Computed values

Calculations on AuTa3O8 (space group Ibam) with r2SCAN meta-GGA yield a ρ of 10.55 g/cc, a signed distance to the hull of all other phases (positive above) of 66 meV atom⁻¹ and a cohesive energy of 6.82 eV atom⁻¹.
Calculations on orthorhombic Bi₄Ti₃O₁₂ (space group Aea2) with r²SCANh yield a calculated direct band gap of 3.85 eV, a calculated band gap including spin-orbit coupling of 3.43 eV, a ρ of 7.99 g/cc and a signed distance to the hull of all other phases (positive above) of -13 meV atom⁻¹. When it is measured, the band gap is 3.33 eV (orthorhombic layered perovskite (Aurivillius), powder, UV-vis diffuse reflectance spectroscopy) and the density is 7.85 g/cm³ (orthorhombic).
With G0W0@r²SCAN, we obtain for Li₂MgNb₄O₈ (space group R-3m) (gap: G0W0) a calculated minimum direct G0W0 band gap without excitonic effects of 2.57 eV.
Calculations on delafossite AgScO2 (space group R-3m) with r2SCAN meta-GGA yield a total magnetic moment per atom of 0.0 μB per atom.